Simulation summary

Crystal & Symmetry & Case & measured & Functional & Remark & Result \\
\hline
hexagonal HfMoN2 & P-6m2, no. 187 & +1.5% biaxial strain in the (0001) plane & - & DFT (PBEsol) & - & lattice strain perpendicular to the (0001) planes -1.236 % \\
monoclinic Cu2BiSbTe4 & P2_1/m, no. 11 & - & - & HSE06 hybrid DFT & - & calculated lowest direct bandgap 1.105 eV \\
orthorhombic YCo3As3 & Ama2, no. 40 & - & - & DFT (PBE) & - & formation energy from the elements -0.44 eV/atom \\
fluorite-type PtGa2 & - & - & a = 5.923 Å (cubic) & DFT (PBE) & - & mass per unit volume 10.21 g/cm³; mean nearest-neighbour (NN) spacing 2.604 Å; lattice parameter a 6.015 Å; average distance from the Pt site to its 8 nearest neighbors 2.604 Å \\
3C-silicon carbide & F-43m, no. 216 & - & - & DFT (PBEsol) & - & energy relative to the R3m phase 1.18 meV per atom \\
monoclinic ZrWMo2N4 & P2/m, no. 10 & - & - & DFT (PBEsol) & - & formation energy from the elements -0.84 eV/atom \\
orthorhombic LiSi2N3 & Cmc2_1, no. 36 & - & - & PET-OMAD-S (machine-learned potential) & - & V/N 9.7 Å^3/atom \\
rhombohedral MgTl2N2 & R-3m, no. 166 & - & - & DFT-LDA & doubtful & density of states N(E) averaged over approximately E_F ± 0.2 eV 0.034 states/eV per atom \\
Hf5NbN6 & C2/m & -0.75% biaxial strain in the (001) plane & - & DFT (PBE) & - & lattice parameter a 13.83 Å; unit-cell parameter b 3.171 Å; length of lattice vector c 6.420 Å; mass per unit volume 12.94 g/cm³; mean nearest-neighbour (NN) spacing 2.225 Å; distance from niobium to the closest atom in its first coordination shell 2.287 Å \\
bismuth sulfide & - & free-standing 2D crystal, -2% biaxial strain in its plane & - & PBE0@PBE & - & calculated bandgap energy 2.46 eV \\
hexagonal InGa2As3 & P6_3mc, no. 186 & on the lattice of InGa2Sb3 & - & r2SCAN meta-GGA & - & calculated bandgap energy 0.00 eV \\
orthorhombic Ga2AlAs3 & Imm2, no. 44 & +2% biaxial strain in the (001) plane & - & GW (G0W0 from PBE) & - & calculated lowest direct bandgap 1.474 eV \\
LiFeF3 & P213 & - & - & DFT (PBEsol) & - & formation energy from the elements -2.25 eV/atom \\
cubic GdPt3 & Pm-3m, no. 221 & - & - & r2SCAN meta-GGA & - & magnetization M 1.76 μB/atom \\
TiWO5 & Amm2 & - & - & PET-OMAD-S (machine-learned potential) & without LO-TO splitting & highest Γ-point phonon frequency 839 1/cm \\
monoclinic TaHfW2N4 & Cm, no. 8 & - & - & PET-MAD-S 1.6 (machine-learned potential) & - & polycrystalline shear wave velocity 3.519 km s⁻¹; Debye temperature from elastic constants 527.8 K \\
trigonal NiZnSn2 & P-3m1, no. 164 & -2% biaxial strain in the (0001) plane & - & DFT-LDA & doubtful & strain energy per atom 10.32 meV per atom \\
monoclinic HfZrTaN3 & P2_1/m, no. 11 & - & - & DFT (PBE) & - & formation energy from the elements -1.48 eV/atom \\
MgCd2S2Se & P3m1 & -0.8% biaxial strain in the (11-20) plane & - & DFT (PBEsol) & without LO-TO splitting & highest Γ-point phonon frequency 347 1/cm \\
monoclinic CsKGe2Br6 & Pm, no. 6 & -1% uniaxial strain along [100] & - & r2SCAN meta-GGA & - & V/N 36.4 Å^3/atom \\
FeNi2 & Cmmm & -0.75% biaxial strain in the (100) plane & - & DFT (PBE) & - & V/N 11.1 Å^3/atom \\
Au & Fm-3m & - & volume = 16.88 Å³/atom (293 K, diffraction) & WC & - & V/N 17.4 Å^3/atom \\
orthorhombic W3MoS8 & Pmm2, no. 25 & -2.4% biaxial strain in the (010) plane & - & PBE+D3(BJ) & - & lattice parameter a 3.076 Å; unit-cell parameter b 12.21 Å; length of lattice vector c 5.329 Å; mass per unit volume 7.500 g/cm³; mean nearest-neighbour (NN) spacing 2.391 Å; distance from molybdenum to the closest atom in its first coordination shell 2.387 Å \\
ZnSnO2 & P4mm & - & - & vdW-DF2 & - & formation energy from the elements -1.47 eV/atom \\